{"formula": "Ga₂NAs", "sg": "P4̄m2", "xc": "SevenNet-l3i5+D3(BJ) (machine-learned potential)", "remark": "doubtful: it relaxed to a cell whose proportions differ from the given one's by over 8%", "heat of formation [eV atom⁻¹]": -0.14}
{"formula": "Cu₃Sn", "sg": "P6₃/mmc", "case": "+3% uniaxial strain along [1-100], other dimensions held", "xc": "r2SCAN meta-GGA", "remark": "doubtful: the k-mesh, or the interpolation on it, may be too coarse; without LO-TO splitting", "highest optical phonon frequency at Γ [cm^-1]": 214}
{"formula": "CdZnTe2", "sg": "P3m1", "xc": "DFT (PBEsol)", "GH [GPa]": 17.20, "E_VRH [GPa]": 45.74, "elastic tensor component C11 [GPa]": 67.33, "elastic tensor component C12 [GPa]": 33.92, "elastic tensor component C13 [GPa]": 28.51}
{"formula": "PdPtNi2", "sg": "P4mm", "xc": "DFT (PBE)", "magnetic moment [Bohr magnetons per atom]": 0.47}
{"formula": "LaBiFe₂O₆", "sg": "P4/mmm", "xc": "WC", "average DOS within approximately ±0.2 eV of the Fermi level [states/eV per atom]": 0.506, "spin polarisation near the Fermi level [%]": -67.29, "largest local spin magnetic moment μ_spin [μB]": 2.378}
{"formula": "Ge₈SSe₇", "sg": "Pm", "xc": "r2SCAN+rVV10", "CBM effective mass [m0]": 0.24}
{"formula": "2H-GaAs", "case": "+0.75% biaxial strain in the (0001) plane", "measured": "unstrained GaAs (F-43m): volume = 22.59 Å³/atom (diffraction)", "xc": "Tersoff (force field)", "cell volume per atom [Å³/atom]": 22.8}
{"formula": "K₂TaNbO₆", "sg": "Pm", "case": "-2.25% biaxial strain in the (001) plane", "xc": "DFT (PBEsol)", "wavenumber of the lowest-lying optical phonon at the Brillouin zone centre (negative if imaginary) [cm^-1]": 73.95}
{"formula": "hexagonal-diamond Ge", "sg": "P6₃/mmc", "case": "+2.4% biaxial strain in the (0001) plane", "xc": "LAK", "strain energy per atom [meV atom⁻¹]": 13.60, "average in-plane stress (σxx + σyy)/2 (tensile > 0) [GPa]": 3.533}
{"formula": "NaCuSe", "sg": "P4/nmm", "case": "+1% uniaxial strain along [110]", "xc": "DFT (PBEsol)", "wavenumber of the lowest-lying optical phonon at the Brillouin zone centre (negative if imaginary) [cm^-1]": 48.33}
{"formula": "Sc₃InN₄", "sg": "Pm3̄m", "case": "at 20 GPa", "xc": "r2SCAN meta-GGA", "cell volume per atom [Å³/atom]": 10.8}
{"formula": "ZrTiSe₄", "sg": "I4̄m2", "xc": "DFT-LDA", "calculated density [g/cm^3]": 5.552, "mean distance to the closest neighbouring atom [Å]": 2.539, "lattice parameter a [Å]": 5.138, "c lattice constant [Å]": 10.31, "average distance from the Se site to its 3 nearest neighbors [Å]": 2.569}
{"formula": "cubic K₂MnF₆", "case": "on the lattice of Rb2MnF6", "xc": "r2SCAN meta-GGA", "largest local spin magnetic moment μ_spin [μB]": 2.790}
{"formula": "Mo₃CrCN₃", "sg": "Pm", "case": "at 3 GPa", "xc": "DFT (PBEsol)", "cell volume per atom [Å³/atom]": 9.4}
{"formula": "Cs₄HgCdTe₂", "sg": "R3̄m", "xc": "DFT (PBE)", "lattice parameter a [Å]": 6.459, "c lattice constant [Å]": 31.64, "calculated density [g/cm^3]": 4.794, "mean distance to the closest neighbouring atom [Å]": 3.947, "min. Hg–1NN distance [Å]": 3.943, "maximum distance from Hg to its first-shell neighbors [Å]": 3.951}
{"formula": "AlMoN₂", "sg": "P6₃/mmc", "xc": "AM05", "average DOS within approximately ±0.2 eV of the Fermi level [states/eV per atom]": 0.305}
{"formula": "Re₃B", "sg": "Cmcm", "case": "at 3 GPa", "xc": "r2SCAN meta-GGA", "average DOS within approximately ±0.2 eV of the Fermi level [states/eV per atom]": 0.522}
{"formula": "zinc-blende CuI", "case": "-2.25% biaxial strain in the (111) plane", "measured": "unstrained CuI (F-43m): volume = 27.74 Å³/atom (diffraction)", "xc": "PET-OMAD-S (machine-learned potential)", "cell volume per atom [Å³/atom]": 25.8}
{"formula": "HfC", "sg": "P3m1", "xc": "rev-vdW-DF2", "average DOS within approximately ±0.2 eV of the Fermi level [states/eV per atom]": 0.337}
{"formula": "Y₂GeSiO₇", "sg": "Cm", "case": "+1.5% uniaxial strain along [001], other dimensions held", "xc": "HSE06@PBE", "calculated Eg [eV]": 6.11}
{"formula": "Li3Pd", "sg": "I4/mmm", "xc": "DFT (PBEsol)", "K0 [GPa]": 39}
{"formula": "La₂Sb", "sg": "I4/mmm", "measured": "volume = 32.32 Å³/atom (diffraction)", "xc": "PET-OMAD-S (machine-learned potential)", "cell volume per atom [Å³/atom]": 31.7}
{"formula": "CdBrI", "case": "2D form, +0.8% biaxial strain in its plane", "xc": "WC", "strain energy per atom [meV atom⁻¹]": 0.732, "mean normal membrane stress (tension positive) [N/m]": 0.289}
{"formula": "YScGaN₃", "sg": "P3m1", "xc": "DFT (PBEsol)", "remark": "doubtful", "average ε∞": 9.910, "mean long-wavelength refractive index": 3.148}